Q: What does revTPSS give for Co2FeGa (space group Fm-3m)?
A: The calculated band gap is 0.0 eV.
In experiments on it, the band gap is 0 eV (metallic, no gap).

Q: What does DFT-HSE06 give for L12 TiAl3 (space group Pm-3m) (-3% uniaxial strain along [110], other dimensions held)?
A: The calculated band gap is 0.0 eV.
Experiment gives unstrained TiAl3 (phase not stated) a band gap of 0 eV (metallic, no gap).